{"formula": "CsCoCl3 (cesium cobalt trichloride)", "sg": "No. 194", "experiment": "ordered moment = 3.11 μB (for Co, extrapolated to 0 K, by neutron diffraction, on a single crystal)", "xc": "r2SCAN meta-GGA", "largest spin moment on one atom [μB]": 2.600}